Q: What does PW91 give for monoclinic Ag3In2Sn2 in C2/m, #12?
A: The volume per atom is 23 Å3/atom.

Q: What does DFT-PBEsol give for trigonal ordered Cd0.5Hg0.5Te in P3m1, #156 (external pressure of 4 GPa)?
A: The volume per atom is 32 Å3/atom.

Q: What does AM05+U give for tetragonal Ba2MnO6V in P4/mmm, #123?
A: The near-Fermi-level density of states (DOS, window half-width ≈ 0.2 eV) is 0.125 states/eV per atom, the spin polarisation of the electronic states near the Fermi level is 98.46 % and the maximum site-projected spin moment is 3.618 μB.

Measurements on Ti2O3 (corundum, R-3c) at ambient pressure find a band gap of 0.1 eV (approximate, low-temperature insulating phase).
Task: estimate the WC result for rhombohedral titanium(III) oxide in R-3m, #166 (external pressure of 6 GPa).
Answer: calculated band gap 0.3 eV

Task: estimate the DFT-PBEsol result for tetragonal Si2Sn in I4/mmm, #139 (biaxially strained by -2.25% in the (110) plane, cell otherwise fixed).
Answer: near-Fermi-level density of states (DOS, window half-width ≈ 0.2 eV) 0.450 states/eV per atom, mean Fermi speed 12.98 10⁵ m/s and avg. in-plane stress (+ = tension) -4.250 GPa

Q: What does DFT-PBEsol give for a 2D form of arsenic(III) sulfide (in-plane uniaxial ε = +2%, ⊥ shortest lattice translation, other dimensions kept constant)?
A: The strain energy is 0.500 meV atom⁻¹ and the 2D uniaxial stress σ (positive in tension) is 0.177 N/m.

In experiments on AlN (P63mc), the density is 3.255 g/cm³ (ceramic, 98-99.8% purity) and a = 3.11, c = 4.97 Å (wurtzite).
Q: What does DFT-PBEsol give for aluminum nitride?
A: The density is 3.253 g/cm^3, the mean nearest-neighbour (NN) spacing is 1.891 angstrom, the unit-cell edge length a is 3.114 angstrom, the unit cell dimension c is 4.984 angstrom and the minimum pair distance r_min around Al sites is 1.891 angstrom.

Q: What does DFT-PBEsol give for trigonal Ag2CuIn in P3m1, #156 (biaxially strained by +1.5% in the (0001) plane, cell otherwise fixed)?
A: The strain energy is 4.278 meV atom⁻¹ and the avg. in-plane stress (+ = tension) is 2.890 GPa.

Q: What does DFT-PBE give for trigonal MgSe3Zn2 in P3m1, #156?
A: The calculated direct band gap is 1.431 eV.

Task: estimate the PBE+D3(BJ) result for monoclinic AsCd2PTe6 in Cm, #8 (keeping the Cd2SbPTe6 lattice).
Answer: near-Fermi-level density of states (DOS, window half-width ≈ 0.2 eV) 0.305 states/eV per atom

Task: estimate the rev-vdW-DF2 result for hexagonal MoReS4 in P-6m2, #187.
Answer: total magnetic moment per atom 0.1 μ_B/atom

As measured, unstrained BaZr0.5Sn0.5O3 (alloy, Pm-3m) has a band gap of 4.2 eV (UV-vis diffuse reflectance at room temperature).
Q: What does HSE06@PBE give for tetragonal Ba2O6SnZr in P4/mmm, #123 (ε_biax = +1.5% in the (100) plane)?
A: The calculated direct band gap is 3.971 eV.